{"compound": "LaY2Ni2CuSi5S", "space_group": "Pmmn", "method": "r2SCAN", "volume per atom [Å³/atom]": 17}
{"compound": "Sc2AgZn", "space_group": "P4/mmm", "method": "r2SCAN", "volume per atom [Å³/atom]": 19}
{"compound": "Hf4MoC5", "space_group": "I4/m", "method": "r2SCAN", "volume per atom [Å³/atom]": 12}
{"compound": "stannite Cu2CdSiTe4", "method": "r2SCAN", "volume per atom [Å³/atom]": 28}
{"compound": "Pt2Ag3", "space_group": "R-3m", "method": "r2SCAN", "volume per atom [Å³/atom]": 16}
{"compound": "BaNi3Co2O10", "space_group": "C2/m", "method": "r2SCAN+U+rVV10", "volume per atom [Å³/atom]": 13}
{"compound": "NbFe10Co18Ni4Cu2Ga13", "space_group": "Pm", "method": "r2SCAN", "volume per atom [Å³/atom]": 12}
{"compound": "Sc2WO6", "space_group": "P321", "method": "HSE06", "volume per atom [Å³/atom]": 12}
{"compound": "Sr2NiPdB2N2", "space_group": "P-4m2", "method": "r2SCAN", "volume per atom [Å³/atom]": 14}
{"compound": "Ga13Al14Ge2As27", "space_group": "R3", "method": "r2SCANh", "volume per atom [Å³/atom]": 23}
{"compound": "BaSrCaH4Cl2", "space_group": "I4mm", "method": "r2SCAN", "volume per atom [Å³/atom]": 19}
{"compound": "Ba4La(BO3)3Te", "space_group": "C222_1", "method": "r2SCAN+rVV10", "volume per atom [Å³/atom]": 17}
{"compound": "Sr5Ir4As4Cl2F4", "space_group": "I4/mmm", "method": "r2SCAN+rVV10", "volume per atom [Å³/atom]": 19}
{"compound": "SrIrTlH6", "space_group": "F-43m", "method": "r2SCAN", "volume per atom [Å³/atom]": 13}
{"compound": "CaMgS2", "space_group": "R-3m", "method": "r2SCAN+rVV10", "volume per atom [Å³/atom]": 20}
{"compound": "Tc3CO", "space_group": "P-3m1", "method": "PBEsol", "volume per atom [Å³/atom]": 12}
{"compound": "Ca4CdO5", "space_group": "I4/m", "method": "HSE06", "volume per atom [Å³/atom]": 14}
{"compound": "Ru3BiSb5", "space_group": "Pmn2_1", "method": "r2SCAN+rVV10", "volume per atom [Å³/atom]": 22}
{"compound": "CdBe4Te5", "space_group": "R3m", "method": "r2SCAN+rVV10", "volume per atom [Å³/atom]": 25}
{"compound": "Ba6Sr4V6O25", "space_group": "P3", "method": "r2SCAN", "volume per atom [Å³/atom]": 17}
{"compound": "Pd2Bi3", "space_group": "P63/mmc", "method": "r2SCAN", "volume per atom [Å³/atom]": 25}
{"compound": "B1 vanadium(IV) carbide", "system": "spin polarisation off", "method": "r2SCAN", "volume per atom [Å³/atom]": 9, "observed": "VC (Fm-3m): volume = 9.14 Å³/atom (diffraction)"}
{"compound": "Ca5Ni4V6O24", "space_group": "I4_122", "method": "HSE06", "volume per atom [Å³/atom]": 12}
{"compound": "Rb3YTeO6", "space_group": "R-3c", "method": "PBEsol", "volume per atom [Å³/atom]": 18}